{"compound": "monoclinic Al2SrO4", "system": "-1.5% biaxial strain in the (010) plane, other dimensions held", "expt.": "unstrained Al2SrO4 (P21): band gap = 6.5 eV", "method": "TM", "calculated band gap [eV]": 4.3}
{"compound": "Al2AgCuS3Te", "space_group": "P1, No. 1", "system": "P1 order with 67% unlike pairs", "method": "SCAN0", "calculated band gap [eV]": 3.4}
{"compound": "C14H10N4O4", "space_group": "P-1, No. 2", "system": "at 1.5 GPa", "method": "HSE06+D3", "calculated band gap [eV]": 4.2}
{"compound": "GaYCl6", "space_group": "R-3, No. 148", "system": "on the lattice of BiGaCl6", "method": "LMBJ", "calculated band gap [eV]": 4.2}
{"compound": "InPt7", "space_group": "Fm-3m, No. 225", "method": "HSE06 hybrid DFT", "calculated band gap [eV]": 0.0}
{"compound": "Sn3Hf2S10", "space_group": "C2/m, No. 12", "system": "on the lattice of Hf2Sn3Se10", "method": "rev-vdW-DF2", "calculated band gap [eV]": 0.2}
{"compound": "wurtzite MgS", "space_group": "P63mc, No. 186", "method": "GW (G₀W₀@r2SCAN)", "calculated band gap [eV]": 5.5}
{"compound": "AuAg", "space_group": "I41/amd", "system": "started as I41/amd", "method": "SCAN", "calculated band gap [eV]": 0.0}
{"compound": "Ge7Si2C", "space_group": "R3m, No. 160", "system": "at 3 GPa", "method": "GFN1-xTB (tight binding)", "calculated band gap [eV]": 0.0}
{"compound": "4H-ZnS", "system": "+5.4% shear strain between [0001] and [1-100]", "expt.": "unstrained ZnS (4H, P63mc): band gap = 3.85 eV", "method": "optB88-vdW", "calculated band gap [eV]": 2.0}
{"compound": "C8H32B6CrO2", "space_group": "P21/c, No. 14", "system": "at 6 GPa", "method": "DD-PBE0", "remark": "not the ground state; doubtful: the run may have ended in a false, metastable or unconverged electronic or spin state", "calculated band gap [eV]": 4.7}
{"compound": "Rh2IrSc", "space_group": "P4/mmm, No. 123", "method": "PBEsol+DMFT", "calculated band gap [eV]": 0.0}
{"compound": "MoW3S7Te", "space_group": "P3m1, No. 156", "method": "HSEsol", "calculated band gap [eV]": 0.7}
{"compound": "InLi2ICl2", "space_group": "I-42m, No. 121", "method": "MS2", "calculated band gap [eV]": 2.9}
{"compound": "NiFeF6", "space_group": "R-3, No. 148", "system": "on the lattice of FePdF6", "method": "HSE06 hybrid DFT", "remark": "doubtful: the run may have ended in a false, metastable or unconverged electronic or spin state", "calculated band gap [eV]": 0.0}
{"compound": "AlAgMgSe3", "space_group": "Cm, No. 8", "system": "-3% uniaxial strain along [010], other dimensions held", "method": "PBEsol+D3", "calculated band gap [eV]": 0.9}